{"formula": "CsTiSeS2", "sg": "P-1", "case": "(100) surface, 5.4 Å film", "xc": "HSEsol+SOC", "calculated minimum direct band gap [eV]": 2.175}
{"formula": "monoclinic ordered Mg0.75Zn0.25O", "sg": "No. 8", "case": "(010) slab, 8.2-Å-thick slab", "xc": "HSE06 hybrid DFT", "calculated minimum direct band gap [eV]": 4.143}
{"formula": "Cs2YbCl4", "sg": "I4/mmm", "case": "(100) surface, 10.6 Å film", "xc": "HSE06 hybrid DFT", "remark": "doubtful", "calculated minimum direct band gap [eV]": 2.651}
{"formula": "rhombohedral platinum disulfide", "sg": "No. 166", "case": "freestanding sheet, 3 ML", "xc": "GW (G0W0@r2SCAN)", "calculated minimum direct band gap [eV]": 2.315}
{"formula": "monoclinic Hf3 Se8 Sn1", "sg": "No. 10", "xc": "HISS", "calculated minimum direct band gap [eV]": 1.154}
{"formula": "PdS", "sg": "P42/mmc", "case": "(101) surface, 15.1 Å film", "xc": "HSE06 hybrid DFT", "calculated minimum direct band gap [eV]": 1.124, "observed": "bulk PdS (P42/m): band gap = 1.6 eV"}
{"formula": "rhombohedral Al3 In1 P2 Sb2", "sg": "No. 160", "xc": "N12-SX", "calculated minimum direct band gap [eV]": 1.353}
{"formula": "PbAl2TiO6", "sg": "C2/c", "case": "(001) surface, 11.1 Å film", "xc": "HSEsol+SOC", "calculated minimum direct band gap [eV]": 3.943}
{"formula": "monoclinic K1 S1 Tl1", "sg": "No. 11", "case": "(100) slab, 11.1-Å-thick slab", "xc": "r2SCAN meta-GGA", "calculated minimum direct band gap [eV]": 2.076}
{"formula": "monoclinic Bi3 Ga2 Sb1 Te9", "sg": "No. 8", "case": "freestanding sheet, 2 ML", "xc": "r2SCAN meta-GGA", "calculated minimum direct band gap [eV]": 0.638}
{"formula": "monoclinic arsenic(III) oxide", "sg": "No. 5", "xc": "r2SCAN+D3(BJ)", "calculated minimum direct band gap [eV]": 4.226, "observed": "As2O3 (monoclinic, P21/c): band gap = 4.0 eV"}
{"formula": "α-MgCl2", "sg": "R-3m", "xc": "HLE16", "calculated minimum direct band gap [eV]": 7.356, "observed": "band gap = 9.2 eV"}
{"formula": "orthorhombic rhodium(III) sulfide", "sg": "No. 60", "case": "(010) slab, 6.0-Å-thick slab", "xc": "HSE06 hybrid DFT", "calculated minimum direct band gap [eV]": 0.503, "observed": "bulk Rh2S3 (orthorhombic, Pbcn): band gap = 0.8 eV (thermal gap)"}
{"formula": "orthorhombic Al2 In1 N3", "sg": "No. 44", "case": "(100) slab, 9.6-Å-thick slab", "xc": "optB86b-vdW", "calculated minimum direct band gap [eV]": 1.574}
{"formula": "Tl4InI5", "case": "(010) film, about 10 Å thick, with Au for the outermost In", "xc": "HISS", "calculated minimum direct band gap [eV]": 2.208}
{"formula": "monoclinic Bi2 Ge2 O7", "sg": "No. 12", "case": "(110) slab, 5.7-Å-thick slab", "xc": "DFT-LDA", "calculated minimum direct band gap [eV]": 2.831}
{"formula": "monoclinic Ga1 Sb1 Te3", "sg": "No. 11", "xc": "HSE06+D3", "calculated minimum direct band gap [eV]": 0.762}
{"formula": "Li9BiSb2", "sg": "Immm", "case": "(001) surface, 13.9 Å film", "xc": "HISS+SOC", "calculated minimum direct band gap [eV]": 1.183}
{"formula": "gamma-tellurium dioxide", "case": "(100) slab, 10.7-Å-thick slab", "xc": "HSE06 hybrid DFT", "calculated minimum direct band gap [eV]": 4.059, "observed": "bulk TeO2 (alpha-TeO2 (paratellurite), P41212): smallest direct gap = 3.79 eV (powder, diffuse reflectance spectroscopy)"}
{"formula": "Hf3Zr2SSe9", "sg": "Cm", "case": "sheet, 2 layers", "xc": "HSE12", "calculated minimum direct band gap [eV]": 1.471}
{"formula": "cubic calcium hexafluorotitanate", "sg": "No. 225", "xc": "GW (G0W0@PBEsol)", "calculated minimum direct band gap [eV]": 9.702}
{"formula": "BaZnOS", "sg": "Pca21", "case": "(100) surface, 6.2 Å film", "xc": "HSE06 hybrid DFT", "calculated minimum direct band gap [eV]": 3.302}
{"formula": "rhombohedral In2 O6 Sn1 Sr1", "sg": "No. 148", "case": "(11-20) slab, 11.1-Å-thick slab", "xc": "HISS+SOC", "calculated minimum direct band gap [eV]": 4.067}
{"formula": "cubic Ba2 Mg1 O6 Se1", "sg": "No. 225", "case": "(110) slab, 5.6-Å-thick slab", "xc": "r2SCAN meta-GGA", "calculated minimum direct band gap [eV]": 1.862}
{"formula": "CsBr3", "sg": "R-3m", "case": "(11-20) surface, 9.6 Å film", "xc": "HISS+SOC", "calculated minimum direct band gap [eV]": 3.427}
{"formula": "orthorhombic As1 Fr1 Li2", "sg": "No. 59", "case": "(010) slab, 14.1-Å-thick slab", "xc": "HSE06 hybrid DFT", "calculated minimum direct band gap [eV]": 1.096}
{"formula": "Na2Cu2ZrS4", "sg": "C2/m", "xc": "HSE06 hybrid DFT", "calculated minimum direct band gap [eV]": 0.916}
{"formula": "rhombohedral Al1 O6 Sc1 Y2", "sg": "No. 148", "case": "(11-20) slab, 10.9-Å-thick slab", "xc": "HSE03", "calculated minimum direct band gap [eV]": 5.015}
{"formula": "CdS", "sg": "P42/mnm", "case": "(001) surface, 10.4 Å film", "xc": "HISS", "calculated minimum direct band gap [eV]": 2.954, "observed": "bulk CdS (P63mc): band gap = 2.42 eV"}
{"formula": "monoclinic Mo3 S2 Se3 Te1", "sg": "No. 8", "xc": "SG4", "calculated minimum direct band gap [eV]": 1.193}
{"formula": "monoclinic Hf2 Pt1 S3 Se3", "sg": "No. 8", "case": "freestanding sheet, 1L", "xc": "HSE06+D3", "calculated minimum direct band gap [eV]": 1.667}
{"formula": "monoclinic ordered AlAs0.4Sb0.6", "sg": "No. 8", "case": "(010) slab, 8.4-Å-thick slab", "xc": "HSE06 hybrid DFT", "calculated minimum direct band gap [eV]": 1.738}